Calculated properties

Sb2O3 in No. 56, -2.25% uniaxial strain along [001]
functional: revTPSS
computed band-gap energy: 1.90 eV
measured: unstrained Sb2O3 (orthorhombic, Pccn): optical gap 3.3 eV

Al4NiTiRu2 in No. 99
functional: HSEsol
density of states within about 0.2 eV of the Fermi energy: 0.314 states/eV per atom

HfZr2VN4 in Cm, -1.5% uniaxial strain along [100]
functional: r2SCAN
density of states within about 0.4 eV of the Fermi energy: 0.266 states/eV per atom
largest on-site spin moment: 1.830 Bohr magnetons
elastic strain energy: 3.214 meV atom⁻¹
longitudinal stress in uniaxial tension (+) or compression (−): -6.013 GPa

MnBa2S3 in No. 62, on the lattice of Ba2ZnS3
functional: HSE06
hole effective mass (harmonic mean over directions): 0.693 m0
largest on-site spin moment: 4.211 Bohr magnetons
measured: unstrained MnBa2S3 (orthorhombic Pnma): ordered moment 3.38 μB (single crystal, for Mn, 4 K, single-crystal neutron diffraction)

Co6Pt2Fe in No. 12
functional: MACE-MPA-0 (machine-learned potential)
formation enthalpy: -0.03 eV/atom

Al4NPAs2 in No. 115
functional: N12-SX
computed minimum direct band gap: 1.444 eV
median of the optical transition energies: 5.719 eV

Zn2CaCs2S4 in No. 12, +1% uniaxial strain along [010]
functional: PBEsol
conduction-band effective mass: 0.28 m0

InCdLiSe3 in No. 8
functional: PBEsol
K_0: 37 GPa

Cd2Pb in Fm-3m
functional: PET-OMat-S (machine-learned potential)
C11: 8.41 GPa
C12: 31.77 GPa
C44: -23.07 GPa

ordered Mo0.125W0.875 in No. 123
functional: PET-OMAD-S (machine-learned potential)
mean atomic volume: 15.7 Å³ per atom

ordered Al0.25In0.25Ga0.5P0.25Sb0.75 in No. 1, P1 order with 83% unlike pairs
functional: WC
remark: doubtful: it includes the strain energy of another functional's geometry
ΔE vs. Pm order: -3.920 meV atom⁻¹

C5H6N2O5 in No. 2, at 2 GPa
functional: DD-RSH-CAM
computed band-gap energy: 4.88 eV

CdS in P63mc
functional: LDA
mean atomic volume: 24.2 Å³ per atom
measured: CdS (F-43m): volume 24.81 Å³/atom (diffraction)

Y2Ti6N in No. 164
functional: HSE03
remark: without LO-TO splitting
highest-frequency Γ mode without LO–TO splitting: 577 cm^-1

Co2Ru2NbTi in No. 44, +0.75% biaxial strain in the (010) plane
functional: MACE-MPA-0 (machine-learned potential)
elastic strain energy: 1.445 meV atom⁻¹
average in-plane stress (tensile positive): 2.171 GPa

Al2CdO4 in No. 11, +2% biaxial strain in the (001) plane, other dimensions held
functional: PBEsol
hole effective mass (harmonic mean over directions): 0.924 m0
elastic strain energy: 12.56 meV atom⁻¹
average in-plane stress (tensile positive): 7.987 GPa

W4Ta2C3N3 in No. 156
functional: PBEsol
mean atomic volume: 10.4 Å³ per atom

AgIrS2 in P-3m1, on the lattice of NaIrS2
functional: HSE06
computed band-gap energy: 1.35 eV

Hf4Fe3Rh in P4/mmm
functional: HSE06
net magnetic moment μ: 0.58 μB per atom

Au2La in No. 65
functional: rev-vdW-DF2
remark: doubtful: it includes the strain energy of another functional's geometry
formation enthalpy: -0.83 eV/atom

MoNb2O8 in No. 35, at 5 GPa
functional: HSE06
conduction-band effective mass: 1.36 m0

Mn2CoGe in P4/mmm
functional: PBEsol
mean atomic volume: 11.6 Å³ per atom

ordered In0.4Ga0.6As0.4Sb0.6 in No. 160
functional: PET-MAD-S 1.6 (machine-learned potential)
K_0: 50 GPa

ordered Ba0.5Ca0.5Zn in No. 160
functional: PET-MAD-S 1.6 (machine-learned potential)
mean atomic volume: 33.9 Å³ per atom

K2TaBr6 in Fm-3m, +2.4% uniaxial strain along [110], other dimensions held
functional: r2SCAN
mean NN distance: 2.817 Å
minimum first-shell distance around K: 3.706 Å
maximum first-shell bond length around potassium: 3.795 Å

Pd11Mn in No. 71
functional: PET-OMat-S (machine-learned potential)
remark: not the ground state
mean atomic volume: 15.2 Å³ per atom

Sc2Sr2O5 in No. 123
functional: HSE06
conduction-band effective mass: 0.75 m0

Pb3STe2 in No. 164
functional: r²SCAN+rVV10
mean atomic volume: 31.3 Å³ per atom

Cu2InBi in Pmm2
functional: r2SCAN
lowest optical phonon frequency at Γ (imaginary shown as negative): -28.56 cm^-1

WYO4 in No. 88
functional: PBEsol
remark: doubtful: the average over energy may be far from the value at the Fermi level itself, and can even change the other way
density of states within about 0.4 eV of the Fermi energy: 0.596 states/eV per atom

CoSe2 in No. 12
functional: HSE06
density of states within about 0.2 eV of the Fermi energy: 0.157 states/eV per atom

GaMo2C MAX phase in No. 194
functional: MACE-MPA-0 (machine-learned potential)
formation enthalpy: -0.16 eV/atom